DFT results

crystal & symmetry & system & method & result & lab value \\
\hline
monoclinic zirconium(IV) oxide(010) surface & - & film thickness 7.9 Å & DFT-LDA & calculated band-gap energy 2.45 eV & bulk ZrO2 (P21/c): band gap = 5.5 eV \\
MoTiN2(11-20) surface & P-6m2 & film thickness 4.3 Å & DFT (PBEsol) & WF 3.91 eV & - \\
SrCaTi2O6 & I-42m & (100) surface, 8.1 Å film & r2SCAN meta-GGA & CBM depth below vacuum 3.54 eV & - \\
ruthenium monoaluminide (RuAl) & P4/mmm & Ga_Al center, +3% equibiaxial strain parallel to (001), Ga doping level 6.25% & DFT (PBEsol) & average DOS within approximately ±0.4 eV of the Fermi level 0.756 states/eV per atom & - \\